SrSbAsO6 (space group P312) was studied in r2SCAN (remark: signs depend on the cell's orientation), where its frequency-doubling coefficient d22 equals 1.29 pm/V.
Within r2SCAN, Rb2PaF7 (space group C2/c) is found to have a mean LO phonon frequency ω_LO of 36 meV.
Within r2SCAN, Ba2Si3O8 (space group P21) (at 600 K) is found to have a cubic anharmonicity of the forces at classical thermal amplitudes as a percentage of the harmonic term of 20, a 4ph percentage of the scattering rate of heat-carrying modes of 23 and a percentage of κ_lat carried by phonon coherences of 53.
Within PBEsol with spin–orbit coupling, tetradymite-type Hf2PTe2 (space group R-3m) is found to have a ⟨v_F²⟩^(1/2) of 0.60 ×10⁶ m/s, an ω_log of 13 meV, an α²F(ω)/ω-weighted RMS phonon energy of 20 meV, a product λ⟨ω²⟩ of electron-phonon coupling strength and mean-square phonon energy of 140 meV², an energy below which phonons contribute 50% of the EPC constant λ of 11 meV and a highest phonon energy ħω_max of 45 meV.
Within r2SCAN+rVV10, C5H4CuN3O (space group Pnma) is found to have a maximum phonon frequency of 3193 cm⁻¹, an average phonon frequency of 966 cm⁻¹, a Debye temperature Θ_D based on the mean phonon frequency ⟨ω⟩ of 1854 K, a largest frequency gap in the phonon band structure of 957 cm⁻¹, an energy of zero-point lattice vibrations of 179.7 meV/atom and a constant-volume specific heat (Cv, 298 K) of 0.846 J/g·K.
Within r2SCAN+U and HSE06, MnTiSnO6 (space group P42nm) is found to have an optical permittivity ε_opt of 5.87, a phonon contribution to the static permittivity of 18.8, an index of refraction (n) of 2.42, a birefringence of 0.160, a reflectivity below the band gap of 0.173 and an electronic polarisability of 14.1 Å³ per formula unit.
V2O2(CN2) (space group P-3m1) (at 300 K) was studied in r2SCAN, where its intragrain lattice thermal conductivity along a for a grain size of 100 nm equals 8.7 W/mK, its single-grain lattice thermal conductivity κ_l (b axis, 100 nm grain) equals 8.7 W/mK and its lattice thermal conductivity along the c axis within a single 100 nm grain equals 6.8 W/mK.
Ba2HfTiN4 (space group P4mm) was studied in r2SCAN, where its phonon contribution to the Helmholtz free energy (T = 50 K) equals 56 meV/atom, its phonon contribution to the Helmholtz free energy (T = 100 K) equals 53 meV/atom, its phonon contribution to the Helmholtz free energy (T = 200 K) equals 40 meV/atom, its phonon contribution to the Helmholtz free energy (T = 298 K) equals 18 meV/atom, its phonon contribution to the Helmholtz free energy (T = 600 K) equals -86 meV/atom and its phonon contribution to the Helmholtz free energy (T = 1000 K) equals -281 meV/atom.
Ga8As7P (space group F-43m) was studied in r2SCAN with spin–orbit coupling, where its intrinsic thermopower at 600 K with a scattering rate proportional to the density of states equals -824 μV/K and its intrinsic thermopower at 900 K with a scattering rate proportional to the density of states equals -544 μV/K.
Within r2SCAN with spin–orbit coupling, conduction electrons in tetragonal double perovskite strontium zinc tungstate is found to have a thermopower at 900 K for a doping level of 1e+18 cm⁻³ of -831 μV/K, a thermopower at 900 K for a doping level of 1e+19 cm⁻³ of -633 μV/K, a thermopower at 900 K for a doping level of 1e+20 cm⁻³ of -435 μV/K and a thermopower at 900 K for a doping level of 1e+21 cm⁻³ of -238 μV/K.
Li2PtO3 (lithium platinate) (space group C2/m) was studied in r2SCAN, where its Li RMS displacement per axis at 0 K equals 0.093 Å, its Pt RMS displacement per axis at 0 K equals 0.025 Å and its O RMS displacement per axis at 0 K equals 0.053 Å.
FeSiP3O11 (space group R-3c) (600 K) was studied in r2SCAN+U, where its lattice thermal conductivity κ_L in the a direction equals 2.2 W/mK, its b-direction phonon thermal conductivity k_ph equals 2.2 W/mK and its lattice thermal conductivity along [001] equals 2.5 W/mK.
Conduction electrons in α-bismuth sesquioxide was studied in HSE06 with spin–orbit coupling, where its thermopower at 900 K for a doping level of 1e+18 cm⁻³ equals -705 μV/K, its thermopower at 900 K for a doping level of 1e+19 cm⁻³ equals -507 μV/K, its thermopower at 900 K for a doping level of 1e+20 cm⁻³ equals -311 μV/K and its thermopower at 900 K for a doping level of 1e+21 cm⁻³ equals -130 μV/K.
Within HSE06 with spin–orbit coupling, hole-type charge carriers in SrGa2B2O7 (space group Cmcm) is found to have a thermopower at 600 K for a doping level of 1e+18 cm⁻³ of 823 μV/K, a thermopower at 600 K for a doping level of 1e+19 cm⁻³ of 625 μV/K, a thermopower at 600 K for a doping level of 1e+20 cm⁻³ of 427 μV/K and a thermopower at 600 K for a doping level of 1e+21 cm⁻³ of 231 μV/K.
Ba2H3Br (space group P-3m1) was studied in r2SCAN, where its Ba RMS displacement per axis at 0 K equals 0.041 Å, its H RMS displacement per axis at 0 K equals 0.157 Å and its Br RMS displacement per axis at 0 K equals 0.053 Å.
Cd2Mn3O8 (space group C2/m) was studied in r2SCAN+U, where its phonon contribution to the Helmholtz free energy (T = 50 K) equals 72 meV/atom, its phonon contribution to the Helmholtz free energy (T = 100 K) equals 71 meV/atom, its phonon contribution to the Helmholtz free energy (T = 200 K) equals 63 meV/atom, its phonon contribution to the Helmholtz free energy (T = 298 K) equals 49 meV/atom, its phonon contribution to the Helmholtz free energy (T = 600 K) equals -30 meV/atom and its phonon contribution to the Helmholtz free energy (T = 1000 K) equals -189 meV/atom.
ZnAlAsS (space group R3m) was studied in r2SCAN (remark: signs depend on the cell's orientation), where its piezoelectric tensor component e15 equals -0.04 C/m², its piezoelectric tensor component e22 equals -0.05 C/m², its piezoelectric tensor component e31 equals -0.14 C/m² and its piezoelectric tensor component e33 equals -0.18 C/m².
MgAlCrS4 (space group Imma) was studied in r2SCAN, where its average second-order on-site IFC of Mg atoms equals 119 N/m, its average second-order on-site IFC of Al atoms equals 137 N/m, its average second-order on-site IFC of Cr atoms equals 194 N/m and its average second-order on-site IFC of S atoms equals 150 N/m.
YWN3 (space group P21/m) (at 600 K) was studied in r2SCAN, where its phonon frequency at which cumulative κ_lat reaches 50% of the total equals 64 cm⁻¹ and its phonon frequency at which cumulative κ_lat reaches 90% of the total equals 286 cm⁻¹.
LiRaYS3 (space group Cmcm) was studied in r2SCAN, where its square root of the a-axis mean-square displacement of Y at 298 K equals 0.080 Å, its Y rms displacement from equilibrium along b, ⟨u_b²⟩^(1/2), at 298 K equals 0.097 Å, its rms displacement of Y along c at 298 K equals 0.076 Å, its square root of the a-axis mean-square displacement of S at 298 K equals 0.089 Å, its S rms displacement from equilibrium along b, ⟨u_b²⟩^(1/2), at 298 K equals 0.097 Å and its rms displacement of S along c at 298 K equals 0.093 Å.
Within HSE06 with spin–orbit coupling, conduction electrons in Sr2Cu2ZnO2Se2 (space group I4/mmm) is found to have a maximum PF/τ at 300 K of 1.8 ×10¹⁰ W/(m K² s), a maximum PF/τ at 600 K of 4.9 ×10¹⁰ W/(m K² s) and a maximum PF/τ at 900 K of 8.7 ×10¹⁰ W/(m K² s).
LaYS2F2 (space group P4mm) was studied in r2SCAN, where its mean LO phonon frequency ω_LO equals 43 meV.
Within r2SCAN with spin–orbit coupling, conduction electrons in Ga2GeO5 (space group Cmcm) is found to have a thermopower at 600 K for a doping level of 1e+18 cm⁻³ of -420 μV/K, a thermopower at 600 K for a doping level of 1e+19 cm⁻³ of -229 μV/K and a thermopower at 600 K for a doping level of 1e+20 cm⁻³ of -79 μV/K.
BN (boron nitride) (space group P-6m2) (600 K) was studied in r2SCAN+rVV10, where its median speed of heat-carrying phonons along the lowest-κ direction equals 2.4 km/s and its median lifetime of phonons carrying heat along the worst-conducting direction equals 3.9 ps.
Within r2SCAN+rVV10 and r2SCAN, KAgSe (space group P4/nmm) is found to have a mean LO phonon frequency ω_LO of 18 meV.
CrSnO(BO3) (space group Pnma) (300 K) was studied in r2SCAN+U, where its cubic anharmonicity of the forces at classical thermal amplitudes as a percentage of the harmonic term equals 13, its 4ph percentage of the scattering rate of heat-carrying modes equals 4 and its percentage of κ_lat carried by phonon coherences equals 3.
Within r2SCAN+rVV10, CsIn7S9 (space group Pmmn) (300 K) is found to have a lattice thermal conductivity of 1.2 W/mK, an isotope-pure lattice thermal conductivity (LTC) of 1.2 W/mK, a lattice contribution to the thermal conductivity with 100 nm grains of 1.0 W/mK, a lattice thermal diffusivity of 0.80 mm²/s, a constant-volume heat capacity of 1.49 MJ/(m³ K) and a heat-capacity-weighted anharmonic linewidth (% of frequency) of 2.9.
FeCr2SeS3 (space group Cm) was studied in r2SCAN+U and HSE06 (remark: signs depend on the cell's orientation), where its piezoelectric tensor component e11 equals 0.09 C/m², its piezoelectric tensor component e12 equals 0.03 C/m², its piezoelectric tensor component e13 equals -0.06 C/m², its piezoelectric tensor component e15 equals -0.01 C/m², its piezoelectric tensor component e24 equals 0.00 C/m² and its piezoelectric tensor component e26 equals -0.14 C/m².
Within r2SCAN with spin–orbit coupling, hole-type charge carriers in Y6WO12 (space group R-3) is found to have a thermopower at 300 K for a doping level of 1e+18 cm⁻³ of 768 μV/K, a thermopower at 300 K for a doping level of 1e+19 cm⁻³ of 570 μV/K, a thermopower at 300 K for a doping level of 1e+20 cm⁻³ of 372 μV/K and a thermopower at 300 K for a doping level of 1e+21 cm⁻³ of 178 μV/K.
Holes in Sr3Ti2O5F4 (space group I4/mmm) was studied in r2SCAN with spin–orbit coupling, where its thermopower at 300 K for a doping level of 1e+18 cm⁻³ equals 596 μV/K, its thermopower at 300 K for a doping level of 1e+19 cm⁻³ equals 399 μV/K, its thermopower at 300 K for a doping level of 1e+20 cm⁻³ equals 208 μV/K and its thermopower at 300 K for a doping level of 1e+21 cm⁻³ equals 53 μV/K.
scheelite-type calcium molybdenum oxide (space group I41/a) (300 K) was studied in r2SCAN, where its lattice thermal conductivity κ_L in the a direction equals 3.6 W/mK, its b-direction phonon thermal conductivity k_ph equals 3.6 W/mK and its lattice thermal conductivity along [001] equals 3.3 W/mK. In experiments on it, the thermal conductivity is 3.95 W/(m K) (in the basal plane, 295 K, quoted from Flournoy and Brixner 1965) and the thermal conductivity is 3.82 W/(m K) (along c, 295 K, quoted from Flournoy and Brixner 1965).
SrNiGe2 (space group Cmcm) was studied in r2SCAN, where its square root of the a-axis mean-square displacement of Ge at 298 K equals 0.101 Å, its Ge rms displacement from equilibrium along b, ⟨u_b²⟩^(1/2), at 298 K equals 0.082 Å and its rms displacement of Ge along c at 298 K equals 0.083 Å.